First-principles data

chalcopyrite AgGaSe₂ was studied in DFT (LDA), where its theoretical width of the largest electronic gap close to E_F equals 0.273 eV and its theoretical energy of the lowest unoccupied state relative to the highest occupied state equals 0.273 eV. As measured, it has a band gap of 1.83 eV (direct). Within DFT-PBE, the (110) surface of GeAlAsSe [P4/mmm] (8.2 Å film) (remark: doubtful) is found to have a surface energy per unit area of 0.28 J m-2. α-Ge₃N₄ was studied in DFT-PBE, where its lattice constant a equals 8.297 angstrom and its unit cell dimension c equals 6.001 angstrom. In the lab, it shows a = 8.196, c = 5.93 Å (α). Fe on the Mn site in rhombohedral MnSe (manganese selenide) [R3̄m] (1/14 substitution) was studied in DFT-PBE, where its substitution energy equals 0.94 eV. orthorhombic Pd-Ni compound PdNi₃ [Pmmm] was studied in DFT-PBEsol, where its lowest optical-branch frequency at the BZ center (negative for an imaginary mode) equals 125.4 cm⁻¹. Within PET-OMat-S (machine-learned potential), a neutral S vacancy (site 2 of 2) in Mo4S2Se3Te3 [P3m1] (36-atom cell, from the pure elements) (remark: doubtful: it includes the strain energy of another functional's geometry) is found to have an E_f of 3.04 eV. A sheet of GeBi2Se2Te2 [R3m] (2 layers) was studied in rev-vdW-DF2 (remark: doubtful), where its electron work function equals 4.31 eV. Within DFT-PBE, a (001) film of Nb3Au2 (about 8 Å thick, with Cd for the outermost Au) is found to have an electron work function of 4.11 eV. Within rSCAN, orthorhombic CoSi (cobalt silicide) [Pnma] is found to have a theoretical bandgap energy of 0.00 eV. Within DFT-PBE, Hf on the W site in trigonal TaWMoN₃ (tantalum tungsten molybdenum nitride) [P3m1] (1/4 substitution) is found to have an average DOS within approximately ±0.4 eV of the Fermi level of 0.385 states/eV per atom. A (112̄0)-oriented surface of rhombohedral Ba-Pt-Zn-Ga compound BaPtZnGa [R3m] (8.8 Å thick) was studied in PET-MAD-S 1.6 (machine-learned potential), where its surface energy per unit area equals 0.82 J m-2. orthorhombic tridymite (SiO₂) [C222₁] was studied in DFT-PBE, where its atomic volume equals 15.7 Å³/atom. In experiments on it, the volume is 15.08 Å³/atom (diffraction). Within DFT-r2SCAN, monoclinic CsAlS₂ (cesium aluminum sulfide) [C2/c] is found to have an electron effective mass of 0.34 m0. Within DFT (LDA), a (100)-oriented surface of monoclinic Fe-Ni compound Fe₂Ni₃ [C2/m] (10.7 Å thick) is found to have a magnetization M of 1.47 Bohr magnetons per atom. Within HSEsol, orthorhombic AlNbO₄ (aluminum niobium oxide) [Pnc2] is found to have a theoretical smallest direct gap of 4.863 eV. Within DFT (LDA), Sn on the P site in trigonal BaCd₂P₂ (barium cadmium phosphide) [P3̄m1] (1/12 substitution) (remark: doubtful: it includes the strain energy of another functional's geometry) is found to have a substitution energy of 1.67 eV.